Calculated properties

In the lab, GaSb (F-43m) shows a highest zone-centre phonon of 226 cm⁻¹ (by Raman scattering, on a bulk sample).
Q: What does PET-OMAD-S+D3(BJ) (machine-learned potential) give for zinc-blende GaSb (-2.4% [001] uniaxial strain) (remark: without LO-TO splitting)?
A: The highest zone-center phonon frequency is 228 cm⁻¹.